First-principles data

compound  space group  system  method  result  experimental value
alpha-quartz GeO2  P3121  +2.4% biaxial strain in the (0001) plane, other dimensions held  HSE06@PBE  calculated band gap 5.22 eV  unstrained GeO2 (hexagonal, quartz type, P3121): band gap 6.6 eV
ordered Al0.5In0.5N  R-3m, No. 166  uniaxial ε_[0001] = +2.25%, ε⊥ = 0  GW (G0W0@PBEsol)  calculated band gap 2.82 eV  Al0.5In0.5N (alloy, wurtzite, P63mc): optical gap 2.56 eV (film, sputtered on sapphire, degenerate n-type 10^20-10^21 cm-3, Burstein-Moss shifted)
MgZnSe2  P3m1  +1.6% biaxial strain in the (0001) plane  PET-MAD-S 1.6 (machine-learned potential)  total energy per atom referenced to zero strain 3.772 meV/atom; mean in-plane stress (negative in compression) 1.505 GPa  -
K2PO3F  Pnma  +2.4% uniaxial strain along [100]  r2SCAN  cell parameter a 7.727 Å; unit cell dimension b 5.904 Å; unit-cell edge length c 10.00 Å; density 2.564 g/cm^3; ⟨dNN⟩ 1.867 Å; min. P–1NN distance 1.504 Å  K2PO3F (Pnma): a = 7.543, b = 5.953, c = 10.16 Å (diffraction, on the paper's own axes)